DFT results

[PET-OMAD-S (machine-learned potential)] MgLuCu3Ag (R3m): E_form = -0.19 eV/atom
[r2SCAN meta-GGA] ZrInSi2 (P4/mmm) (remark: doubtful): average band velocity magnitude at EF = 6.601 10⁵ m/s
[DFT (PBEsol)] wolframite-type GaTaO4 (P2/c), -0.5% uniaxial strain along [100]: calculated Eg^dir = 3.664 eV
[HSE06 hybrid DFT] L10 VIr: average volume per atom = 13.4 Å³ per atom; vs lab value: volume 13.79 Å³/atom (diffraction)
[AM05] LuIr (P63/mmc), -1.2% uniaxial strain along [0001]: near-Fermi-level density of states (DOS, window half-width ≈ 0.2 eV) = 0.960 states/eV per atom, average band velocity magnitude at EF = 3.967 10⁵ m/s, strain energy = 0.800 meV atom⁻¹, uniaxial tensile stress (negative in compression) = -1.470 GPa
[DFT (PBEsol)] LiHg2TlS4 (I-42m): bulk modulus K = 45 GPa
[mBJ] NaLuS2 (R-3m), +3% biaxial strain in the (0001) plane: calculated band gap = 3.71 eV
[DFT (PBEsol)] TiMoSi4 (C2/m): near-Fermi-level density of states (DOS, window half-width ≈ 0.2 eV) = 0.327 states/eV per atom, direction-averaged Drude plasma frequency = 4.681 eV, directionally averaged resistivity–mean free path product = 13.93 10⁻¹⁶ Ω m²
[DFT (PBEsol)] BaTi2O5 (Pmmn) (remark: doubtful): electron effective mass = 1.38 mₑ
[MS-B86bl] MnFeB2 (Amm2): E_form = -0.42 eV/atom
[DFT (PBEsol)] LuAgF4 (P4/mmm): bulk modulus K = 92 GPa
[DFT (PBEsol)] Ba2Sn (I4/mmm) (remark: doubtful): average nearest-neighbor distance = 3.493 angstrom, c-axis lattice parameter = 13.55 angstrom
[DFT (PBEsol)] Li2TlBiBr6 (R-3): hole effective mass (harmonic mean over directions) = 0.663 mₑ, modulus of rigidity (Hill average) = 7.64 GPa, Young's modulus (Voigt–Reuss–Hill average) = 19.53 GPa, C11 = 29.62 GPa, C12 = 10.06 GPa
[HSE06 hybrid DFT] SrCd2Ge2 (I4/mmm): near-Fermi-level density of states (DOS, window half-width ≈ 0.2 eV) = 0.353 states/eV per atom
[HLE17] AlGa2PSb2 (I-4m2): hole effective mass (harmonic mean over directions) = 0.133 mₑ
[HSEsol] wurtzite MgTe (P63mc): calculated band gap = 3.19 eV; vs lab value: band gap 3.49 eV (β, wurtzite, direct)